D023 HfAl3 (I4/mmm): theory against experiment

Formation energy: calculated: LDA -0.428 eV/atom; PBEsol -0.411 eV/atom; MS2 -0.409 eV/atom; r²SCAN+rVV10 -0.438 eV/atom; LAK -0.42 eV/atom; rVV10 -0.388 eV/atom; r2SCAN -0.439 eV/atom; revTPSS -0.416 eV/atom; HSE06 -0.451 eV/atom; r²SCAN+D4 -0.437 eV/atom; PBE0 -0.47 eV/atom; r²SCANh -0.461 eV/atom; PBE -0.4 eV/atom; optB86b-vdW -0.407 eV/atom | measured: -148 kJ/mol, or -0.384 eV per atom (formation enthalpy, give or take 0.021, at 300 K, by direct drop calorimetry); -148 kJ/mol, or -0.3835 eV/atom (formation enthalpy, powder, 300 K, high-temperature direct drop calorimetry)